orthorhombic Be2SiCN4 (I212121) by r²SCAN → V/N 7 Å³ per atom
rhombohedral cesium tantalate (CsTaO3) (R-3) by HSE → V/N 19 Å³ per atom
hexagonal barium zinc oxysulfide (BaZnOS) (P63mc) by r²SCAN → V/N 21 Å³ per atom; vs measured: BaZnOS (Cmcm): volume 19.47 Å³/atom (240 K, diffraction)
orthorhombic Rh2Mo (Immm) by HSE → V/N 14 Å³ per atom
rhombohedral In4PAsSb2 (R3m), at 0.5 GPa by r²SCAN+rVV10+SOC → V/N 30 Å³ per atom
trigonal PbGe5 (P3m1) by LDA → V/N 24 Å³ per atom
Hf2ZrPt3Ni3Zn3 (Imm2) by PET-OMat-S (machine-learned potential) → V/N 15 Å³ per atom
orthorhombic Cu4AuLi5 (Cmmm) by r²SCAN → V/N 13 Å³ per atom
HfZrN2 (Pmma) by PET-OMAD-S (machine-learned potential) → V/N 12 Å³ per atom
tetragonal AlCuBe2Te4 (I-42m), at 4.5 GPa by HISS → V/N 23 Å³ per atom
orthorhombic InScS3 (Cmc21) by PET-OMat-S+D3(BJ) (machine-learned potential) → V/N 23 Å³ per atom
trigonal WPtCaO6 (P312) by r²SCAN → V/N 13 Å³ per atom
orthorhombic Ga2Au (Ibam) by HSE → V/N 18 Å³ per atom; vs measured: Ga2Au (Fm-3m): volume 18.57 Å³/atom (diffraction)
1T-niobium diselenide, at 8 GPa by r²SCAN+D3(BJ) → V/N 19 Å³ per atom; vs measured: NbSe2 (P-6m2) at ambient pressure: volume 21.56 Å³/atom (diffraction)
SrMg5P4 (P-3m1) by r²SCAN → V/N 21 Å³ per atom
ZnTiO3 (Cmc21) by r²SCAN+D3(BJ) → V/N 10 Å³ per atom